{"compound": "Al2PAs", "space_group": "P-4m2", "method": "GGA-PBE", "volume [Å³ per atom]": 22.2}
{"compound": "scheelite ZrGeO₄", "method": "MACE-MPA-0 (machine-learned potential)", "volume [Å³ per atom]": 10.9, "expt.": "volume = 10.41 Å³/atom (diffraction)"}
{"compound": "HfNb₃N₄", "space_group": "Imm2, orthorhombic", "method": "GGA-PBE", "volume [Å³ per atom]": 11.0}
{"compound": "zincblende CuCl", "space_group": "F-43m, cubic", "method": "PET-OMat-S (machine-learned potential)", "volume [Å³ per atom]": 19.7, "expt.": "volume = 19.90 Å³/atom (diffraction)"}
{"compound": "CsKClI", "space_group": "P4/mmm", "method": "GGA-PBE", "volume [Å³ per atom]": 48.6}
{"compound": "ordered Sn₀.₅Si₂.₅C", "space_group": "Cm, monoclinic", "method": "MACE-MPA-0 (machine-learned potential)", "volume [Å³ per atom]": 15.7}
{"compound": "ilmenite-type MgSnO3", "space_group": "R-3", "method": "SevenNet-l3i5 (machine-learned potential)", "volume [Å³ per atom]": 11.7}
{"compound": "Sc₆In₂GaN₉", "space_group": "P-31m, trigonal", "method": "GGA-PBE", "volume [Å³ per atom]": 11.7}
{"compound": "MgZnCd₂O₄", "space_group": "Amm2, orthorhombic", "method": "GGA-PBEsol", "volume [Å³ per atom]": 14.6}
{"compound": "MoO2", "space_group": "P63/mmc", "method": "PBE+D3(BJ)", "volume [Å³ per atom]": 11.4, "expt.": "MoO2 (P21/c): volume = 10.83 Å³/atom (diffraction)"}
{"compound": "ZrTi₃Pd₄Sn₄", "space_group": "P-43m, cubic", "method": "GGA-PBEsol", "volume [Å³ per atom]": 19.7}
{"compound": "YInScAlO₆", "space_group": "R3, rhombohedral", "method": "MACE-MPA-0 (machine-learned potential)", "volume [Å³ per atom]": 11.9}
{"compound": "Mg₃Cu₅", "space_group": "C222, orthorhombic", "method": "PET-OMAD-S (machine-learned potential)", "volume [Å³ per atom]": 13.8}
{"compound": "Nb2Br7Cl", "space_group": "Cm", "method": "PET-MAD-S 1.6+D3(BJ) (machine-learned potential)", "volume [Å³ per atom]": 28.5}
{"compound": "SrBaTi₂O₆", "space_group": "P4/mmm, tetragonal", "method": "MACE-MPA-0 (machine-learned potential)", "volume [Å³ per atom]": 12.7}
{"compound": "tetragonal PbTiO₃", "space_group": "P4mm, tetragonal", "method": "PET-OMAD-S (machine-learned potential)", "remark": "doubtful: it relaxed to a cell whose proportions differ from the given one's by over 8%", "volume [Å³ per atom]": 12.6, "expt.": "volume = 12.63 Å³/atom (diffraction)"}
{"compound": "Cs₂SiCl₅F", "space_group": "I4mm, tetragonal", "method": "r²SCAN", "volume [Å³ per atom]": 29.2}
{"compound": "TaTi₃Ge₂Si₆", "space_group": "C2, monoclinic", "method": "r²SCAN", "volume [Å³ per atom]": 14.5}
{"compound": "W2MoS3Se3", "space_group": "Cm", "method": "PBE+D3(BJ)", "volume [Å³ per atom]": 18.6}
{"compound": "AlBAsSb", "space_group": "R3m, rhombohedral", "method": "PET-MAD-S 1.6+D3(BJ) (machine-learned potential)", "volume [Å³ per atom]": 20.4}
{"compound": "Pb₂SnS₃", "space_group": "P2₁/m, monoclinic", "method": "r²SCAN", "volume [Å³ per atom]": 26.1}
{"compound": "Mg₂Hg₂Se₂TeS", "space_group": "Pm, monoclinic", "method": "optB88-vdW", "volume [Å³ per atom]": 29.0}
{"compound": "Cd3HgTe3S", "space_group": "Cm", "method": "SevenNet-l3i5 (machine-learned potential)", "volume [Å³ per atom]": 33.9}
{"compound": "BaMn₂Sb₂", "space_group": "I4/mmm, tetragonal", "method": "GGA-PBEsol", "remark": "not the ground state", "volume [Å³ per atom]": 24.6}